Formula & Symmetry & System & Functional & Remark & Result & measured \\
\hline
RuSiW & P31m & Al-for-Si substitution (3-fold site), 1 out of 9 & DFT-PBE & doubtful: it includes the strain energy of another functional's geometry & substitution energy 1.06 eV & - \\
PbSe₅Sn₄ & I4/mmm & - & DFT-PBE & - & elastic stiffness constant C33 121.1 GPa; elastic stiffness constant C44 17.07 GPa; Hill-averaged Poisson ratio 0.255 & - \\
InNaO₂ & R-3m & (10-10) surface plane, 4.7 Å thick film & DFT-PBE & - & work function φ 4.17 eV & - \\
gray tin (Sn) & - & (111) surface plane, 11.3 Å thick hydrogen-passivated film & optB88-vdW & doubtful & work function φ 4.73 eV & - \\
Br₂ClCsGe & Cm & - & PET-MAD-S 1.6+D3(BJ) (machine-learned potential) & - & volume per atom 33.9 Å³/atom & - \\
ordered Hf₀.₅Ti₀.₅Cl₄ & P2 & - & PBE+D3(BJ) & doubtful & direction-averaged hole mass mh (harmonic mean) 2.050 m0 & - \\
NbO₄Zr & P-4m2 & N-for-O substitution (next to 2 Nb), 1 out of 16 & PW91 & doubtful: it includes the strain energy of another functional's geometry & substitution energy 1.84 eV & - \\
Ag₃Li₂Mg & P-3m1 & - & DFT-PBE & - & ΔEf -0.23 eV per atom & - \\
ordered Cd₀.₅Zn₀.₅Te & P3m1 & - & HSEsol & - & calculated largest gap near EF 1.554 eV; calculated ε(lowest unoccupied) − ε(highest occupied) 1.554 eV & - \\
Al₄TiW & Amm2 & (010) surface plane, 7.6 Å thick film & DFT-PBEsol & - & N(E) within ~0.2 eV of EF 0.726 states/eV per atom & - \\
FeNiPd & Imm2 & (010) surface plane, 8.8 Å thick film & DFT-PBEsol & - & ⟨dNN⟩ 2.484 Å; slab thickness between the outermost nuclei 7.093 Å; minimum interatomic distance 2.425 Å & - \\
CdS₆Zn₅ & P3m1 & - & DFT (LDA) & - & bulk modulus K 82 GPa & - \\
As₂GeZn & R3m & (11-20) surface plane, 4.0 Å thick film & DFT (r2SCAN) & - & electron affinity 4.36 eV & As2GeZn (chalcopyrite, I-42d): electron affinity = 4.2 eV \\
Sb₂Se₃ & Pnma & ultrathin sheet, 1 layer thick & r2SCAN+D4 & doubtful: it includes the strain energy of another functional's geometry & ΔEf -0.19 eV per atom & - \\
CdMgSe₁₀Zn₈ & Pm & - & r2SCAN+rVV10 & - & electron effective mass 0.13 m0 & - \\
ordered PbS₀.₂₅Se₀.₇₅ & P4/mmm & (110) surface plane, 15.1 Å thick film & r2SCAN+rVV10 & - & electron affinity 3.65 eV & - \\
SbAs7 & Pm & P substituting for As (site 7 of 7), 1 in 28 & PBE+D3(BJ) & - & N(E) within ~0.4 eV of EF 0.167 states/eV per atom & - \\
CrMgO₄ & I4₁/amd & (110) surface plane, 4.7 Å thick film & MACE-MPA-0 (machine-learned potential) & - & surface energy per unit area 0.54 J/m2 & - \\
AuCdSn₈ & C222 & (010) surface plane, 5.9 Å thick film & DFT-PBEsol & - & calculated band gap Eg 0.00 eV & - \\
B2 NiMn & Pm-3m & (110) surface, 4.1 Å film & DFT-PBE & - & ⟨dNN⟩ 2.447 Å; slab thickness between the outermost nuclei 2.195 Å; minimum interatomic distance 2.447 Å & - \\
AlInN₅Sc₂Y & Imm2 & (010) surface plane, 6.9 Å thick film & DFT (r2SCAN) & - & valence band maximum below the vacuum level 3.91 eV & - \\
Ag₂CdLi & P4/mmm & - & DFT-PBEsol & - & ΔEf -0.15 eV per atom & - \\
AlAs₂Ga₂P & I-4m2 & (100) surface plane, 5.9 Å thick film & DFT-PBE & doubtful: it includes the strain energy of another functional's geometry & surface energy per unit area 0.74 J/m2 & - \\
O₂Ti & P3₁21 & F-for-O substitution, 1 out of 18 & SevenNet-l3i5 (machine-learned potential) & - & substitution energy -0.57 eV & - \\
rock-salt MgS & Fm-3m & (001) surface plane, 10.4 Å thick film & HSE06@PBE & - & electron affinity 2.23 eV & - \\
AlGaNP & R3m & - & rSCAN & - & ΔEf -0.63 eV per atom & - \\
Si3C & R3m & Mg substituting for Si (next to 3 C), 1 in 21 & SCAN & - & N(E) within ~0.4 eV of EF 0.134 states/eV per atom & - \\
B12AsP & R3m & - & PET-OMat-S (machine-learned potential) & - & bulk modulus K 184 GPa & - \\
hexagonal MoP & - & (11-20) surface plane, 6.5 Å thick film & DFT (LDA) & doubtful: it includes the strain energy of another functional's geometry & surface energy per unit area 2.82 J/m2 & - \\
Ga₂Se₃TeTl₂ & P3m1 & Mg-for-Tl substitution (next to 3 Te and 1 Tl), 12.5% Mg-doped & r2SCAN+D3(BJ) & doubtful & total spin moment per cell 0.333 μB; maximum site-projected spin moment 0.045 μB & - \\
alpha-GeS & - & ultrathin sheet, 3-layer & DFT (LDA) & - & calculated band gap Eg 1.40 eV & GeS (Pnma): band gap = 1.6 eV (nanostructure, 60 layers, absorption edge) \\
1T-PtS2 & P-3m1 & sheet, 1 layer & HSE06@PBE & - & electron affinity 4.33 eV & - \\